First-principles data

EAM (force field) run on Pd5Ag3 (Cmmm) finished: volume = 15.4 Å3/atom
PET-OMat-S (machine-learned potential) run on V3Mo2 (R-3m), at p = 6 GPa finished: volume = 13.9 Å3/atom
MACE-MPA-0 (machine-learned potential) run on Sr2BiSb2 (Immm) finished: volume = 34.3 Å3/atom
r2SCAN+rVV10+SOC run on MoTaN (P4/nmm) finished: volume = 12.6 Å3/atom; vs lab value: volume = 12.34 Å³/atom (diffraction)
SG4 run on Au2SnBi2 (P2_1/m) finished: volume = 25.7 Å3/atom
MS2 run on hexagonal MoP, (0001) plane strained biaxially by +1.5% finished: volume = 14.7 Å3/atom; vs lab value: unstrained MoP (P-6m2): volume = 14.35 Å³/atom (diffraction)
HISS run on Cu4Ni2Sn3Sb3 (R32), +2% biaxial strain in the (11-20) plane finished: volume = 18.3 Å3/atom
DFT-PBEsol run on Ti2Sn (P6_3/mmc), (0001) plane strained biaxially by +1.5% finished: volume = 18.1 Å3/atom; vs lab value: unstrained Ti2Sn (P63/mmc): volume = 17.81 Å³/atom (diffraction)
r2SCANh run on phenacite-type Ge3N4 finished: volume = 12.2 Å3/atom
hybrid DFT (HSE06) run on La3TeS2 (P-3m1) finished: volume = 27.8 Å3/atom
rev-vdW-DF2 run on PbSc2S4 (R-3m) finished: volume = 22.8 Å3/atom; vs lab value: PbSc2S4 (Pnma): volume = 21.40 Å³/atom (diffraction)
DFT-PBEsol run on TiZrCu2 (P4mm) finished: volume = 15.3 Å3/atom
DFT (LDA) run on KPd2H (Fd-3m) finished: volume = 16.0 Å3/atom
WC run on AlB2-type MgB2 (P6/mmm) finished: volume = 9.7 Å3/atom; vs lab value: volume = 9.68 Å³/atom (diffraction)
SOGGA run on TaW3 (P4/mmm) finished: volume = 16.0 Å3/atom
DFT-PBEsol run on RbKAuAs (Ama2), at p = 1.5 GPa finished: volume = 28.5 Å3/atom
hybrid DFT (HSE06) run on La2MgO2 (I4/mmm) finished: volume = 23.8 Å3/atom
DFT (LDA) run on Hf3S5Te (P31m) finished: volume = 22.6 Å3/atom
Stillinger-Weber (force field) run on ordered HgSe0.75Te0.25 (Pmm2) finished: volume = 29.5 Å3/atom
DFT (r2SCAN) run on SnTe (P4_2/mmc) finished: volume = 37.2 Å3/atom; vs lab value: SnTe (Fm-3m): volume = 31.55 Å³/atom (diffraction)
rigid-ion Morse (force field) run on BaO (P6_3mc) (remark: doubtful: it relaxed to a cell whose proportions differ from the given one's by over 8%) finished: volume = 24.5 Å3/atom
DFT (LDA) run on CuAgZnSiSe4 (I-4) finished: volume = 22.0 Å3/atom
optB88-vdW run on B2Al2N3As (Pmm2) finished: volume = 10.3 Å3/atom
PET-OMat-S (machine-learned potential) run on SrHfAu2Ga2 (P-6m2) finished: volume = 21.8 Å3/atom
hybrid DFT (HSE06) run on Zr2InN MAX phase, (0001) plane strained biaxially by +1.5% finished: volume = 17.6 Å3/atom
AM05 run on Cu3Si2 (R-3m) finished: volume = 12.1 Å3/atom
CHGNet 0.3.0 (machine-learned potential) run on MgNi2Al (Fm-3m) finished: volume = 12.8 Å3/atom
DFT (r2SCAN) run on Sc3NiCu2 (Cmmm), at p = 6 GPa finished: volume = 15.6 Å3/atom
DFT (r2SCAN) run on SrBi2ZrO6 (R3) finished: volume = 15.9 Å3/atom
SevenNet-l3i5 (machine-learned potential) run on VMn3Ge2C2 (P3m1) finished: volume = 11.3 Å3/atom
HSE06+D3 run on KH4WNS4 (I-4) finished: volume = 20.2 Å3/atom
vdW-DF-C09 run on 1T-NbTe2 finished: volume = 26.3 Å3/atom; vs lab value: NbTe2 (C2/m): volume = 26.20 Å³/atom (diffraction)